Calculated properties

An O atom (bonded to 4 In; 3.47 Å from the defect) at an O vacancy (charge 0; the missing O was bonded to 2 In and 1 Ga; nearest metals Ga at 1.6 Å, In at 1.9 Å, In at 2.6 Å, In at 3.5 Å and In at 3.7 Å) in amorphous 3:1:1 indium-gallium-zinc oxide was studied in r2SCAN (remark: not checked against measurements; a learned potential made the glass; it may ionize in a larger cell; with the core hole its sign may differ), where its initial-state O 1s binding-energy shift (relative to its element's mean in the defect-free film) equals -0.20 eV and its initial-state O 1s binding-energy shift (relative to the same atom without the defect) equals 0.05 eV. Al replacing In, plus added H, near the interface of an amorphous HfO2 layer on amorphous In3GaZn2O8 (1.5 Å into the a-In3GaZn2O8 from interface 1) was studied in r2SCAN (remark: one site in one model; one charge is only metastable; the glass itself may hold the carrier; the passivant doesn't stay bonded at the defect; includes a wider rearrangement of the stack; its depth differs with its charge; the same calculation in HSE06 missed its lab check), where its transition level above valence band of amorphous In3GaZn2O8 (+3/+1) equals -0.59 eV. A complex of a magnesium-for-zinc substitution and a vacant oxygen site (Mg_{Zn}–Va_{O}) in InGaZnO4 [P2/m] (cation-ordered cell, O site with 3 In + 1 Zn neighbours and average bond length 2.12 Å, M = 0 μB at charge +2, M = 1 μB at charge +1) was studied in DD-r2SCAN (remark: one charge is never the lowest (negative U); the pair isn't bound at some charges; such values missed their lab check), where its relaxation energy (charge +2, from the geometry of charge +1) equals 1.10 eV, its Huang Rhys factor (charge +2, from the geometry of charge +1) equals 46, its effective phonon energy (charge +2, along the +2/+1 configuration coordinate) equals 20 meV, its effective phonon energy (charge +1, along the +2/+1 configuration coordinate) equals 19 meV and its emission width at 0 K (hole capture at charge +1) equals 0.44 eV. the loss of one H atom from adsorbed CH3CH(CH3)NCHCH3 to the Al/Ni-terminated NiAl(110) surface, leaving CH3CH(CH3)NCCH3* and H* was studied in rev-vdW-DF2, where its C-H distance in the transition state (breaking bond) equals 1.60 Å, its magnitude of the transition state's imaginary frequency (rigid slab) equals 750 cm-1, its net Bader charge on the adsorbate in the transition state equals -0.99 e and its zero-point correction to the forward barrier equals -0.15 eV. Within optB88-vdW//r2SCAN+rVV10, the reaction HfCp2Me2 → Hf(C5H5)2Me* + Me* (HfCp2Me2 = bis(cyclopentadienyl)dimethylhafnium) at a full inhibitor layer of bis(dimethylamino)dimethylsilane (bound by SiMe2(NMe2)2 → SiC4H12N* + C2H6N*; 1.3 per nm²) on bare W(110) (1.48 nm² cell) (remark: not checked against measurements; the inhibitors move aside, over an unknown barrier) is found to have a reaction energy (from the separated reactants to the adsorbed products) of 0.81 eV. Within r2SCAN-D4//ωB97X-D3(BJ), the gas-phase ion-pair formation e⁻ + SH(OEt) → S(OEt)⁺ + H⁻ + e⁻ (remark: not checked against measurements) is found to have a thermochemical threshold energy at 0 K of 10.96 eV. the gas-phase ion-pair formation e⁻ + Cu(acac)(SMe2) → Cu(SMe2)⁺ + acac⁻ + e⁻ (acac: acetylacetonato) was studied in B2GP-PLYP-D3(BJ)//ωB97X-D3(BJ) (remark: not checked against measurements), where its thermochemical threshold energy at 0 K equals 7.16 eV. Within transition-state theory on r2SCAN+rVV10, the reaction O-H* + MoO2Cl2 → O-MoO2Cl* + HCl at a full inhibitor layer of ethanol (bound by EtOH + OH* → C2H5O* + H2O; 3.4 per nm²), less one molecule per cell, on amorphous SiO2 with 4.1 OH/nm² (1.45 nm² supercell, gas pressure 10 Pa) (remark: not checked against measurements; one patch of a glass that a learned potential made; the slab has a lower form; with estimated vibrations) is found to have a log10 of the net rate per site in s⁻¹, ignoring competing reactions (250 °C) of 0.4, a log10 of the net rate per site in s⁻¹, ignoring competing reactions (400 °C) of 0.2 and a log10 of the net rate per site in s⁻¹, ignoring competing reactions (550 °C) of 0.1. An O atom (bonded to N and Si of the surface) of adsorbed atomic O on amorphous Si3N4 surface with 4.3 NH2 and 4.3 NH groups per nm² (surface coverage 0.86 nm⁻²) was studied in HSE06 ΔSCF on r2SCAN+rVV10 geometries (remark: its lab check passed, but had no case like this; one small patch, and a learned potential made the glass; the surface is metastable, as it has a lower form; a bond of the surface opens; less sure, as electrons probably drifted into a level that the hole pulls down), where its core-level O 1s binding energy (from the vacuum level of the adsorbate-free surface, calibrated to one measured line) equals 535.89 eV. Within PBE0-D3(BJ)/SMD//B3LYP-D4, the aqueous oxidation of the Si-H bond of Si(OSiH3)3-H (a cluster model of silicon's native oxide) by ClO⁻ (3 further explicit waters, etchant at 1 mol/L, multistep oxidation) (remark: this method missed its lab check; the change with temperature is unreliable) is found to have a log10 of the Eyring rate per bond in s⁻¹ (80 °C, 1 mol/L of etchant) of 2.5. the Cu (111) surface [Fm-3m] (without surface reconstruction) was studied in RPBE on rescaled PBEsol geometries (remark: not checked against measurements), where its work function equals 4.56 eV. Experimentally, it has a work function of 4.94 eV (fcc, (111) face, photoemission spectral width with He I). Within PBEsol (partly with r2SCAN force constants) + T-matrix and Boltzmann transport, an iron-for-carbon substitution (Fe_{C}) in 4H-SiC [P63mc] (4H, C k site, charge state +2, 2 unpaired electrons, off-site Fe, free-carrier scattering neglected, directionally averaged) (remark: the same calculation in r2SCAN missed its lab check on dopants that give free carriers; the defect's scattering is probably a little low; leaves out scattering by the defect's spin or reorientation; may not be converged in the phonon mesh; rough, as it's largely extrapolated to long waves; from a small supercell, whose images affect the defect strongly; rough, as it relaxed to another structure than r2SCAN's; that move may be an artifact of one k-point; sensitive to a small gap between the defect's levels) is found to have a lattice thermal conductivity at 300 K (1e21 defects/cm³) of 41.6 W/(m K). the reaction (SiF3)2O(g) + e⁻ → SiF3O(g) + SiF3⁻(g) (parent molecule: hexafluorodisiloxane) was studied in B2GP-PLYP-D3(BJ)//ωB97X-D3(BJ) (remark: not checked against measurements), where its thermochemical threshold energy at 0 K equals 4.13 eV. Within r2SCAN, the polar o-phase of HfO2 (Pca2₁) (lattice-matched to the polar phase's (011) plane under 0% biaxial strain, in its own preferred orientation by energy) (remark: not checked against measurements) is found to have an energy relative to the polar Pca21 film of 0.0 meV per formula unit. Within B2GP-PLYP-D3(BJ)//ωB97X-D3(BJ), the gas-phase dissociative ionization e⁻ + SiFBr2 → SiFBr⁺ + Br + 2 e⁻ (remark: not checked against measurements) is found to have a thermochemical threshold energy at 0 K of 11.84 eV. the gas-phase reaction TaEt5 + NH3 → TaEt4(NH2) + C2H6 was studied in PBE0-D3(BJ) (remark: not checked against measurements; the barrier from the reactants' complex may be much higher), where its activation enthalpy at 298 K (one step, from separated reactants) equals 30.6 kJ/mol and its activation entropy at 298 K and 1 bar (one step, from separated reactants) equals -150 J/(mol K). the gas-phase dissociation SiF3(O2CH) → SiF2(O2CH) + F was studied in r2SCAN-D4//ωB97X-D3(BJ) (remark: not checked against measurements), where its bond dissociation energy at 0 K equals 6.66 eV. Within HSE06, a complex of a nitrogen-for-oxygen substitution and a vacant zinc site (N_{O}–Va_{Zn}) in wurtzite ZnO (charge +1, spin 1, about C1 symmetry, nucleus: O with 4 Zn at 1.94 to 1.98 Å, 3.34 Å from the atom with the most spin) is found to have a net p spin on the atom (in its PAW sphere) of 0.012 electrons. Within transition-state theory on optB88-vdW//r2SCAN+rVV10, the reaction [C4H10O3P]H* + Ru(EtCp)2 → [C4H10O3P]Ru(EtCp)* + EtCpH (Ru(EtCp)2 = bis(ethylcyclopentadienyl)ruthenium) at a full inhibitor layer of butylphosphonic acid (bound by BuPO3H2 → PC4H10O3* + ½ H2; 5.7 per nm²), less one molecule per cell, on pristine Ru(0001) (1.57 nm² supercell, gas pressure 10 Pa) (remark: not checked against measurements; from a constrained structure, not a true saddle; the final products' energy is unknown; the reference layer relaxed to a lower form; with estimated vibrations) is found to have a log10 of the net rate per site in s⁻¹, ignoring competing reactions (150 °C) of -34.6, a log10 of the net rate per site in s⁻¹, ignoring competing reactions (250 °C) of -28.3 and a log10 of the net rate per site in s⁻¹, ignoring competing reactions (350 °C) of -24.0. a free-standing (111) film of 4 cation layers cut from polar orthorhombic (Pca21) ZrO2 (polar axis c, 1×2 cell, with 1 × (O²⁻ added on the positive face and O²⁻ taken off on the negative face) per 92 Å² cell) was studied in r2SCAN+rVV10 (remark: not checked against measurements), where its spacing between cation layers 1 and 2 (counted from the polarization's positive face) equals 2.947 Å, its spacing between cation layers 2 and 3 (counted from the polarization's positive face) equals 2.967 Å and its spacing between cation layers 3 and 4 (counted from the polarization's positive face) equals 2.962 Å. Within r2SCAN, wurtzite Ga0.75Sc0.25N with 8.33% B on the cation sublattice (zero external stress, random alloy modelled by one Ga32Sc12B4N48 SQS, no domain walls) (remark: the same calculation in r2SCAN+rVV10 missed its lab check) is found to have a piezoelectric constant d33 of 8.2 pm/V, a piezoelectric constant d31 of -3.3 pm/V, a piezoelectric constant d15 of -3.0 pm/V and a piezoelectric constant d33,f of a clamped film (along c) of 5.46 pm/V. An O atom (bonded to 3 In; 3.93 Å from the defect) at interstitial H (charge +1; as a hydroxyl; nearest metals In at 2.3 Å, In at 2.6 Å, Zn at 2.6 Å, In at 2.6 Å and In at 2.8 Å) in amorphous 4:1:1 indium-gallium-zinc oxide was studied in r2SCAN (remark: such values missed their lab check; a learned potential made the glass), where its quadrupole coupling C_Q of ¹⁷O equals 5.65 MHz and its field-gradient asymmetry η equals 0.44. A Ga atom (bonded to 4 O; 3.52 Å from the defect) at interstitial H (charge +1; as a hydroxyl; nearest metals Zn at 2.3 Å, Zn at 2.4 Å, Zn at 2.5 Å, Zn at 2.8 Å and Zn at 3.2 Å) in amorphous oxide of Ga and Zn in the atomic ratio 1:1 was studied in r2SCAN (remark: such values missed their lab check; a learned potential made the glass), where its quadrupole coupling C_Q of ⁷¹Ga equals 12.9 MHz and its field-gradient asymmetry η equals 0.28. Within rev-vdW-DF2//r2SCAN+rVV10, the reaction Ru(dmbd)(CO)3 → C9H9O3Ru* + H* (by C-H scission; Ru(dmbd)(CO)3 = tricarbonyl(2,3-dimethylbutadiene)ruthenium) on clean C54-TiSi2(001) surface (1.57 nm² of surface per supercell) (remark: r2SCAN+rVV10 missed its lab check on barriers; other bonds change too; the slab has a lower form) is found to have an activation barrier (from the adsorbed state) of 1.09 eV and a transition-state energy (relative to the separated reactants) of -1.81 eV. the gas-phase reaction V(NHMe)4 → V(NHMe)3 + NHMe was studied in r2SCAN-D4//PBE0-D3(BJ) (remark: not checked against measurements), where its bond dissociation enthalpy at 298 K equals 315.4 kJ/mol. a single gas-phase pair of neutral Tl and Bi atoms (lowest electronic state found, positive when Bi carries the partial positive charge) was studied in scalar-relativistic r2SCAN, where its dipole moment (1 Å apart) equals -0.08 D, its dipole moment (1.1 Å apart) equals 0.52 D, its dipole moment (1.2 Å apart) equals 0.37 D, its dipole moment (1.3 Å apart) equals 0.07 D, its dipole moment (1.4 Å apart) equals -0.22 D and its dipole moment (1.5 Å apart) equals -0.48 D. the gas-phase dissociation GaCl(NMe2)⁺ → GaCl + NMe2⁺ was studied in ωB97M-V//ωB97X-D3(BJ) (remark: not checked against measurements; a ground state's spin is unsure; the ion is taken intact, though it has a lower isomer), where its dissociation energy at 0 K equals 2.34 eV. The etch step (*Si)2SiF2 + HF(g) → (*Si)SiF3 + *SiH (HF breaking the Si-Si back bond; once the site has reacted with 1 HF) on Si0.5Ge0.5(100)-(2×1), with one H on each dimer atom (at the Si that starts bonded to F at 1.60, F at 1.61, Si at 2.34 and Si at 2.35 Å, whose 2.35 Å bond breaks, 1.22 nm² cell) was studied in r2SCAN+rVV10 (remark: its k-points omit Γ, so the gap may be too wide; one random arrangement of the alloy), where its highest occupied level of the slab (before the step, relative to vacuum) equals -5.23 eV and its lowest unoccupied level of the slab (before the step, relative to vacuum) equals -3.52 eV. gaseous FeBr(CO)4⁺ (singlet, cation of: bromotetracarbonyliron) was studied in r2SCAN-D4//ωB97X-D3(BJ) (remark: a ground state's spin is unsure), where its electronic energy of the quintet relative to the singlet equals 1.18 eV and its electronic energy of the triplet relative to the singlet equals 0.72 eV. the gas-phase dissociation Ir(C5Me5)(C2H4)2 → Ir(C5Me5)(C2H4) + C2H4 was studied in B2GP-PLYP-D3(BJ)//ωB97X-D3(BJ) (remark: not checked against measurements), where its bond dissociation energy at 0 K equals 2.20 eV. Within r2SCAN, decohesion at a (111) layer of interstitial fluorine atoms in Si [Fd-3m] (F coverage 1.95 atoms nm⁻² or 1 per 4 primitive 1×1 cells, no net cell charge, cleavage through a 2.36 Å interlayer gap, F on the relaxed free surface after separation) (remark: may depend on the slab's thickness; may be a surface state) is found to have a depth of the highest filled level below the vacuum level (of the face with F) of 5.41 eV. Within r2SCAN + Boltzmann transport with a constant mean free path, BaAg2 [P6/mmm] (r2SCAN lattice parameters and atomic positions) (remark: not checked against measurements) is found to have a transverse orbital magnetoresistance Δρ/ρ (averaged over three axes, with field times mean free path at 100 T nm) of 1.2 %, a transverse orbital magnetoresistance Δρ/ρ (averaged over three axes, with field times mean free path at 1000 T nm) of 44 %, a longitudinal orbital magnetoresistance Δρ/ρ (averaged over three axes, with field times mean free path at 100 T nm) of 0.76 % and a longitudinal orbital magnetoresistance Δρ/ρ (averaged over three axes, with field times mean free path at 1000 T nm) of 13 %.